Simulation summary

Task: estimate the r2SCAN meta-GGA result for Na2VO3 (C2/m) (element: O, face: (1 3 1)).
Answer: energy to create one oxygen vacancy on a crystal facet 4.49 eV

Task: estimate the r2SCAN meta-GGA result for Ir$_{2}$Ga intermetallic (Pnma).
Answer: lowest energy change on exchanging the positions of two dissimilar atoms 0.79 eV

Q: What does HSE06 hybrid DFT give for CuCd$_{2}$InS$_{4}$ (copper cadmium indium sulfide) (I-4)?
A: The calculated E$_{g}$ (direct) is 1.46 eV and the bandgap calculated with spin–orbit coupling (SOC) is 1.44 eV.

Q: What does r2SCAN meta-GGA give for the (210) surface plane of WCoSi (tungsten cobalt silicide) (Pnma)?
A: The γ$_{surf}$ is 2.53 J m⁻².

Q: What does r²SCAN+rVV10 give for LiMgVO$_{4}$ (lithium magnesium vanadium oxide) (Cmcm)?
A: The atomic volume is 10.6 Å³ per atom.
Measurements on it find a volume of 10.80 Å³/atom (293 K, diffraction).

Task: estimate the G0W0 from r²SCAN result for BiGaO$_{3}$ (bismuth gallium oxide) (Pcca).
Answer: calculated electronic energy gap E$_{g}$ in the G0W0 approximation 3.51 eV

Q: What does r²SCANh give for Mg32SnSi15 (Im-3m)?
A: The crystal density is 2.13 g/cc and the energy relative to competing phases is 4 meV atom⁻¹.

Task: estimate the r²SCAN+rVV10 result for TbFeSi (P4/nmm) (remark: 4f moments left out).
Answer: maximum local magnetic moment 2.34 Bohr magnetons, net magnetization 0.00 T, absolute value of the spin polarization at E$_{F}$ 0.00 % and min(E$_{non}$-FM) − E$_{FM}$ -41 meV per magnetic atom
When it is measured, the saturation moment per atom is 1.37 μB (PbFCl type).

Q: What does r²SCAN+U give for PbV$_{12}$O$_{30}$ (lead vanadium oxide) (P1)?
A: The magnetic moment per atom is 0.00 μB per atom.

Q: What does r2SCAN meta-GGA give for TiNbSbO$_{6}$ (P-1)?
A: The E$_{form}$ is -2.65 eV atom⁻¹.

Q: What does r2SCAN meta-GGA give for the (102) surface plane of Y$_{2}$PdAl intermetallic (P4/mmm)?
A: The γ$_{surf}$ is 1.10 J m⁻².

Task: estimate the r2SCAN meta-GGA result for SrTi$_{2}$As$_{2}$O (P4/mmm).
Answer: atomic volume 19.1 Å³ per atom